DFT results

With r²SCAN, we obtain for the (110) surface of AuIn2 (space group Fm-3m) (6.9 Å film) a vacuum work function of 4.2 eV. Calculations on the (0001) surface of trigonal Te (space group P3121) (21.8 Å film) with LDA yield a vacuum work function of 5.0 eV. Experiment gives Te (P3121) a work function of 4.95 eV. Calculations on a (11-20)-oriented surface of MnBi (manganese bismuthide) (space group #194) (6.3 Å film) with PBEsol yield a vacuum work function of 4.2 eV. Calculations on the C40 chromium disilicide (0001) surface (8.5 Å film) with PBEsol (remark: doubtful) yield a vacuum work function of 4.3 eV. When CrSi2 (P6222) is measured, the work function is 3.9 eV (approximate mid-value of reported values). With optB88-vdW, we obtain for the HfReSi (10-10) surface (space group #189) (6.0 Å film) a vacuum work function of 4.5 eV. With PBEsol, we obtain for a (001)-oriented surface of NbS2 (niobium disulphide) (space group #141) (7.2 Å film) a vacuum work function of 5.1 eV. Calculations on the rocksalt titanium mononitride (110) surface (10.4 Å film) with PBE yield a vacuum work function of 3.1 eV. As measured, TiN (Fm-3m) has a work function of 3.75 eV. With PBEsol, we obtain for the TiTaCoAl3 (010) surface (space group #38) (3.8 Å film) a vacuum work function of 4.0 eV. With PBEsol, we obtain for the CoNiSi (100) surface (space group #62) (9.8 Å film) a vacuum work function of 4.5 eV. With LDA, we obtain for a (10-10) slab of Ta2NbP3 (about 10 Å thick ({11-20} on the underlying hexagonal axes), with Mo for the outermost Ta) a vacuum work function of 4.5 eV. Calculations on the VCoSi (010) surface (space group #62) (8.8 Å film) with r²SCAN yield a vacuum work function of 4.8 eV. With PW91, we obtain for the ε-tantalum mononitride (10-10) surface (space group #189) (10.6 Å film) a vacuum work function of 3.5 eV. As measured, TaN (phase not stated) has a work function of 4.3 eV (film, approximate, gate metal). Calculations on the L10 PdAu (110) surface (space group #123) (10.0 Å film) with PBEsol yield a vacuum work function of 5.5 eV. Calculations on the (11-20) surface of TaNbN2 (space group P-6m2) (7.4 Å film) with PBE yield a vacuum work function of 4.0 eV. With PW91, we obtain for the BC8 germanium (110) surface (10.0 Å film, hydrogen-capped) (remark: doubtful) a vacuum work function of 4.3 eV. With r²SCAN, we obtain for a (110) slab of AgPb (about 13 Å thick) a vacuum work function of 4.0 eV.